At the DFT (r2SCAN) level, a (001) slab of orthorhombic Ti₂AlO₅ (Cmcm, No. 63) (9.7 Å thin film) shows a surface energy of 1.60 J/m².
At the DFT-PBEsol level, a (11-20) slab of rhombohedral ordered Cd₀.₈Hg₀.₂S₀.₈Se₀.₂ (R3m, No. 160) (4.2 Å thin film) shows a surface energy of 0.31 J/m².
According to DFT (r2SCAN), Ni substituting for Pt (4-fold site) in Ca2Pt3AlSi4 (C222) (1 in 9) has a density of states within about 0.4 eV of the Fermi level of 0.344 states/eV per atom.
At the hybrid DFT (HSE06) level, triclinic Li₃AgCd₂Ge₂Se₆Te₂ (P1, No. 1) shows a volume of 26.6 Å³ per atom.
According to GAM, a (100) slab of tetragonal WRuNi₂ (I-4m2, No. 119) (5.5 Å thin film) (remark: doubtful: it includes the strain energy of another functional's geometry) has a surface energy of 3.07 J/m².
According to r2SCAN+D3(BJ), orthorhombic Mo₂NbVSe₈ (Pmm2, No. 25) has a density of states within about 0.4 eV of the Fermi level of 0.401 states/eV per atom, a spin polarisation near the Fermi level of -20.86 %, a shear modulus (Hill average) of 30.06 GPa, a Young's modulus (Hill average) of 74.71 GPa, a largest spin moment on one atom of 0.906 μB and an energy of mixing from MoVSe4 and MoNbSe4 in the Pmma structure of -2.510 meV/atom.
At the DFT-PBEsol level, a P substitutional on Bi in rhombohedral BiAlO₃ (R3c, No. 161) (sublattice concentration 1/8) shows a substitution energy of 0.11 eV.
According to DFT (r2SCAN), a P substitutional on As in orthorhombic Cu₃AsS₂Se₂ (Fmm2, No. 42) (sublattice concentration 1/4) has a substitution energy of -0.27 eV.
At the v2-sregTM level, a Cd substitutional on Al in hexagonal Ti₆AlAs₂ (P-62m, No. 189) (Cd doping level: 25%) shows a density of states within about 0.4 eV of the Fermi level of 0.707 states/eV per atom.
At the DFT-PBEsol level, a (101) slab of tetragonal YIn₆ (P4/nbm, No. 125) (7.7 Å thin film) shows a work function of 4.21 eV.
At the hybrid DFT (HSE06) level, a neutral Ag-site vacancy in wurtz-stannite AgCd₂GaSe₄ (supercell of 32 atoms) shows a calculated widest gap near the Fermi level of 1.655 eV and a calculated gap between filled and empty levels of 0.000 eV. Measurements on undoped AgCd2GaSe4 (Pmn21) find a band gap of 1.7 eV (293 K, optical absorption edge).
At the DFT (r2SCAN) level, monoclinic Ca₂Ag₃AuSi₂S₈ (P2, No. 3) shows a formation energy of -0.94 eV per atom.
According to DFT (r2SCAN), a (100)-oriented slab of V₄N₃ (about 8 Å thick, with chromium in place of the outermost vanadium) (remark: doubtful) has a calculated band gap of 0.00 eV.
According to DD-PBE0, GaSI (Pmn21) has a calculated band gap of 2.42 eV.
According to PET-OMat-S (machine-learned potential), a neutral Pd-site vacancy (site 2 of 3) in tetragonal Y₂Pd₄Ga₃Ge (P-4m2, No. 115) (30-atom supercell, elemental reference states) has a formation energy of 1.56 eV.
At the DFT (r2SCAN) level, orthorhombic Cs₂Pd₂CoS₄ (Fmmm, No. 69) shows a largest spin moment on one atom of 1.093 μB.
According to sX-LDA, a neutral C-on-N antisite in C3N (Cmmm) (32-atom cell) has a calculated gap between filled and empty levels of 0.000 eV.
At the HISS level, a (110) slab of tetragonal Sc₃AgIn₂ (P4/mmm, No. 123) (7.1 Å thin film) (remark: doubtful: it includes the strain energy of another functional's geometry) shows a surface energy of 1.15 J/m².
According to hybrid DFT (HSE06), tetragonal Sr₂H₂BrI (P4mm, No. 99) has a calculated widest gap near the Fermi level of 4.530 eV and a calculated gap between filled and empty levels of 4.530 eV.
At the r2SCAN+rVV10 level, a neutral Pt-site vacancy (next to 3 Ag and 9 Pt) in hexagonal Pt₃Ag (P-6m2, No. 187) (Pt-rich limit, 36-atom supercell) (remark: doubtful: it includes the strain energy of another functional's geometry) shows a formation energy of 1.62 eV.
According to HSEsol, a nanosheet of monoclinic SbS₂ (C2/m, No. 12) (1 monolayer) has an ionization energy of 5.26 eV.
According to DFT (r2SCAN), a neutral S-site vacancy (site 2 of 4) in a sheet of ordered Hf₀.₈Zr₀.₂S₁.₆Te₀.₄ (supercell of 30 atoms) has an ionization energy of 4.93 eV.
At the hybrid DFT (HSE06) level, the (100) surface of YNiSiN (P4/nmm) (9.0 Å film) shows a density of states within about 0.2 eV of the Fermi level of 0.427 states/eV per atom.
At the DFT-PBEsol level, a Be substitutional on Mg (site 3 of 3) in monoclinic Mg₅P₈ (C2/m, No. 12) (sublattice concentration 1/20) shows a substitution energy of 1.77 eV.